According to DFT (r2SCAN), CdN6 (C2) (-1.2% uniaxial strain along [100]) has a lowest ω_opt(Γ) (< 0 if imaginary) of 52.45 1/cm, an average ε∞ of 3.349 and a n∞ (orientational average) of 1.830.
At the MACE-MPA-0 (machine-learned potential) level, Cu4IrNb (F-43m) shows a compression modulus of 232 GPa.
At the MACE-MPA-0 (machine-learned potential) level, modified-fluorite ruthenium dioxide shows a volume of 10 Å³ per atom. In experiments on RuO2 (P42/mnm), the volume is 10.45 Å³/atom (diffraction).
At the hybrid DFT (HSE06) level, SnPb3MgS5 (R3m) shows a volume of 24 Å³ per atom.
According to hybrid DFT (HSE06), SrZnO2 (P3121) has an average electron effective mass of 0.37 m_e.
According to v2-sregTM, ScGe2NbO8 (I-4m2) has an average electron effective mass of 1.74 m_e.
At the HSEsol level, Al3Ir2 (I4/mmm) shows a volume of 14 Å³ per atom.
According to HISS, Ga4AlP5 (I-4) has a compression modulus of 96 GPa.
At the DFT (r2SCAN) level, Al2Ga2Sr2TeS7 (Cm) (remark: doubtful) shows a mh* (harmonic average over directions) of 1.671 m_e.
According to hybrid DFT (HSE06), Cu2HgCl3I (P1) has a ΔHf of -0.6 eV/atom.
At the DFT (PBEsol) level, Al4NbMg (F-43m) shows a volume of 17 Å³ per atom.
According to DFT (r2SCAN), SnMgTe2 (R-3m) (at 1 GPa) has a volume of 29 Å³ per atom.